DFT results

Cd4Zn3S4Se3 [R3m], Br_S center (site 3 of 4), 1 out of 12 by PBEsol (remark: doubtful: it relaxed to a cell whose proportions differ from the given one's by over 8%) → calculated widest gap near the Fermi level 0.472 eV, calculated gap between filled and empty levels 0.000 eV
Ga2Al2NP3 [Pm], Si substituting for Al (site 1 of 4), 1 in 8 by r2SCAN+SOC → substitution energy 1.19 eV
SnPt2S4Se2 [P3m1], neutral S vacancy (site 2 of 4), 36-atom cell by rVV10 → calculated gap between filled and empty levels 0.163 eV
Ta3NbP8 [P1] by M06-SX → calculated band gap 0.00 eV
Nb3TaVN5 [Cm] by r²SCAN → mean distance from V to its 6 nearest neighbours 2.172 Å, mean distance from Ta to its 6 nearest neighbours 2.213 Å
YZnGa2 [P4/mmm], neutral Zn_Y center, supercell of 32 atoms by LDA → density of states within about 0.4 eV of the Fermi level 0.416 states/eV per atom
Ir3Rh(111) surface [Pm-3m], 17.6 Å thick by PBEsol → surface energy 2.63 J/m2
ordered In0.5Al0.25Ga0.25Se [P1] by HSE06 → electron effective mass 0.18 m_e
PbSnO3 [C2/c], neutral Sn vacancy (site 1 of 2), 40-atom cell, from the pure elements by LDA (remark: doubtful: it includes the strain energy of another functional's geometry) → formation energy 6.72 eV
BeTlSbCl6 [P3] by r2SCAN+rVV10 → lattice constant a 6.820 Å, lattice constant c 6.075 Å, density 3.717 g/cm³, mean distance to the nearest neighbour 2.281 Å, mean spacing of the layers 6.075 Å
Hf2TlC [P63/mmc] by PET-OMAD-S (machine-learned potential) → formation energy -0.71 eV/atom
alpha-Ti [P63/mmc], (10-11) surface, 19.8 Å film by TASK → work function 3.32 eV [experiment: Ti (P63/mmc): work function 4.33 eV]
Pt5Ag3 [Cmmm], neutral Pt_Ag center (next to 4 Ag and 8 Pt), supercell of 32 atoms by HSE06 → density of states within about 0.4 eV of the Fermi level 0.602 states/eV per atom
In5AlAs2P4 [P1] by PBEsol → volume 25.2 Å³/atom
ordered HfPtS1.5Se2.5 [Cm], sheet, 1 layer thick by HSE06+D3 → mean distance to the nearest neighbour 2.459 Å, height between the outermost atoms 3.192 Å, lattice constant a 7.302 Å, lattice constant b 12.11 Å
Ba2MgAg2 [P4/mbm] by r²SCAN → lattice constant a 8.494 Å, lattice constant c 4.666 Å